Calculated properties

* Pd6Ga (#148): DFT-HSE06 average DOS within approximately ±0.2 eV of the Fermi level 0.555 states/eV per atom
* Mg4IrPdIn2 (P-6m2): DFT (LDA) average DOS within approximately ±0.2 eV of the Fermi level 0.491 states/eV per atom
* TaW3Pt2 (#65): optPBE-vdW average DOS within approximately ±0.2 eV of the Fermi level 0.596 states/eV per atom
* Mn2STe (#26): vdW-DF-C09 average volume per atom 25.7 Å³ per atom
* TiNbMn4 (#216): DFT-r2SCAN (remark: doubtful) E_form -0.04 eV/atom
* ReMo3SSe7 (Pm): r2SCAN+D3(BJ) ⟨d⟩ from the Re site to its 6 NNs 2.511 angstrom
* alpha-AgGaO2 (#166), +0.8% uniaxial strain along [0001]: CHGNet 0.3.0 (machine-learned potential) E_strained − E_unstrained 0.638 meV atom⁻¹, tension-positive uniaxial stress 2.012 GPa
* Ga7AlAs2Sb6 (#160): PET-MAD-S 1.6 (machine-learned potential) Hill shear modulus 31.76 GPa, Young's modulus (Voigt–Reuss–Hill average) 79.31 GPa, C11 98.98 GPa, C12 31.85 GPa, C13 25.22 GPa, C33 111.0 GPa
* Sc2Cr2CSi2 (#12), at 16 GPa: DFT-PBEsol average volume per atom 12.8 Å³ per atom
* Li2HgSiSSe3 (#1), P1 order with 50% unlike pairs: DFT-PBEsol (remark: doubtful) direction-averaged hole mass m_h (harmonic mean) 0.755 mₑ
* PbCd4S5 (I4/mmm): DFT-PBEsol E_form -0.51 eV/atom
* trigonal Se: SCAN+rVV10 (remark: doubtful: it relaxed to a cell whose proportions differ from the given one's by over 8%) average volume per atom 26.9 Å³ per atom [experiment: volume = 27.26 Å³/atom (diffraction)]
* Mn2Fe3Co2Pt (#12), +2.4% uniaxial strain along [001]: DFT-PBEsol lattice parameter a 8.209 angstrom, cell parameter along the b axis 5.696 angstrom, c 5.907 angstrom, density ρ 10.19 g/cm^3, average distance from each atom to its closest neighbor 2.498 angstrom, shortest Mn–neighbor distance in the first coordination shell 2.498 angstrom
* Sc5RuPd4 (#123): DFT-PBEsol E_form -0.85 eV/atom
* LaSO (#64), +2.4% shear strain between [100] and [001]: DFT-PBEsol (remark: without LO-TO splitting) top zone-centre optical mode 502 cm⁻¹ [experiment: unstrained LaSO (Cmce): highest zone-centre phonon = 498 cm⁻¹ (powder, Raman)]
* Ba4PTe2Br (#139): DFT-PBEsol average volume per atom 39.2 Å³ per atom
* NaRuO3 (#167): DFT-PBEsol (remark: not the ground state; doubtful) E_form -1.25 eV/atom
* Li2Al2Se3Te (#6): rev-vdW-DF2 calculated bandgap energy 0.62 eV
* Pd3PtNi6 (#6), Pm order with 54% unlike pairs: PBEsol+DMFT calculated bandgap energy 0.00 eV
* TaPtSe3Te (#8): r2SCAN+D3(BJ) average volume per atom 23.5 Å³ per atom
* La2GeBr2 (P-3m1), on the lattice of La2SiBr2: r2SCAN+D3(BJ) Hill shear modulus 15.12 GPa, Young's modulus (Voigt–Reuss–Hill average) 38.14 GPa, C11 69.67 GPa, C12 22.72 GPa, C13 14.87 GPa
* AgInTeS (#24), +1% uniaxial strain along [100]: DFT-r2SCAN average volume per atom 29.0 Å³ per atom
* TiMoP2 (P63/mmc): DFT-PBEsol (remark: without LO-TO splitting) top zone-centre optical mode 423 cm⁻¹
* Ir3Si (I4/mcm), +3% biaxial strain in the (001) plane: MS1 average volume per atom 13.9 Å³ per atom